Formula & Space group & Method & Result & lab value \\
\hline
calcium dialuminate & C2/c & r²SCAN & ΔE$_{f}$ -3.33 eV/atom & formation enthalpy = -3999 kJ/mol, or -3.454 eV/atom (grossite, 298 K) \\
BaFeSi4O10 & P4/ncc & r2SCAN+rVV10 & c$_{33}$ 96.5 GPa; c$_{44}$ 20.3 GPa; c$_{66}$ 46.1 GPa & - \\
Zr2Ag & I4/mmm & SCAN & V/N 21.2 Å³/atom & volume = 21.08 Å³/atom (diffraction) \\
layered perovskite strontium pyroniobate & Cmc2$_{1}$ & HSE & calculated VBM–CBM gap 4.24 eV & band gap = 4.1 eV ((110) layered perovskite) \\